- HfO2 [P42/nmc], +4.5% biaxial strain in the (001) plane: PBEsol electron effective mass 0.69 electron masses
- SnCu2V [Ama2]: PBE volume 15.1 Å³ per atom
- Zn2AsBr [P3m1], +3% biaxial strain in the (11-20) plane: LDA energy relative to the unstrained cell 6.185 meV/atom, mean in-plane stress, positive in tension 1.573 GPa
- InAlSb2 [Amm2], +1.5% shear strain between [100] and [010]: r2SCAN (remark: doubtful) energy relative to the unstrained cell 0.648 meV/atom
- wurtzite cadmium sulfide [P63mc], ε_biax = +1.5% in the (0001) plane: PET-OMat-S (machine-learned potential) energy relative to the unstrained cell 3.161 meV/atom, mean in-plane stress, positive in tension 1.281 GPa
- AlRh2Ir [P4/mmm]: PW91 (remark: doubtful) density of states within about 0.2 eV of the Fermi level 0.949 states/eV per atom
- ordered Ga0.5Al0.5Sb [R3m]: PBEsol (remark: without LO-TO splitting) highest zone-center phonon 317 cm⁻¹
- molybdenum dioxide (MoO2), two-dimensional crystal, +1% in-plane biaxial strain: HSE06 ionization energy 7.24 eV
- titanium (Ti) [Fm-3m]: AM05 elastic constant C44 59.93 GPa, Poisson's ratio (Hill average) 0.347, longitudinal speed of sound in a polycrystal 5.856 km/s, transverse speed of sound in a polycrystal 2.834 km/s, elastic Debye temperature 371.3 K; vs expt.: Ti (P63/mmc): Poisson's ratio = 0.31 (polycrystal, 298 K), transverse speed of sound = 3.1 km/s; Ti (phase not stated): longitudinal speed of sound = 6070 m/s (polycrystal, 293 K, isotropic, unbounded solid), Debye temperature = 420 K (mostly from low-temperature calorimetry)
- Ti2W [I4/mmm], ε_biax = +1.5% in the (001) plane: PBEsol volume 16.2 Å³ per atom
- scandium tantalate (ScTaO4) [P21], ε_biax = +1.5% in the (100) plane: PBEsol volume 11.0 Å³ per atom
- Ga8PAs6Sb [Pmm2], ε_biax = -2% in the (001) plane: HSE06@PBE calculated smallest direct gap 1.134 eV
- ordered AlAs0.75Sb0.25 [Pmm2]: r2SCAN transverse speed of sound in a polycrystal 3.276 km/s, elastic Debye temperature 373.4 K
- TaLuLa2O7 [Cmmm]: r2SCAN calculated smallest direct gap 3.489 eV
- PbCu2NP [P4/mmm]: WC density of states within about 0.2 eV of the Fermi level 0.577 states/eV per atom
- Sr2RuNbO6 [P4/mmm], at 1.5 GPa: r2SCAN magnetic moment 0.10 μB per atom
- Nb2TaK3O9 [Cm]: PBEsol calculated smallest direct gap 2.389 eV
- CSi9 [I-4]: GLLB-SC hole mass (harmonic mean over directions) 0.341 m_e
- InScLa2O6 [P21/c], ε_biax = -1.2% in the (001) plane: MACE-MPA-0 (machine-learned potential) volume 13.8 Å³ per atom
- ordered Hf0.5Zr0.5O2 [P21/c]: WC (remark: doubtful: it includes the strain energy of another functional's geometry) energy relative to the Pmmn structure 33.46 meV/atom
- ordered AlP0.75As0.25 [Amm2]: LDA electron effective mass 0.30 electron masses
- PbGe [F-43m]: optB88-vdW density of states within about 0.2 eV of the Fermi level 0.177 states/eV per atom, mean Fermi velocity 8.144 10⁵ m/s
- niobium carbide (NbC) [P63/mmc]: r2SCAN density of states within about 0.2 eV of the Fermi level 0.436 states/eV per atom, mean Fermi velocity 4.477 10⁵ m/s
- L12 Pb3La [Pm-3m]: PBE volume 30.8 Å³ per atom; vs expt.: volume = 29.52 Å³/atom (diffraction)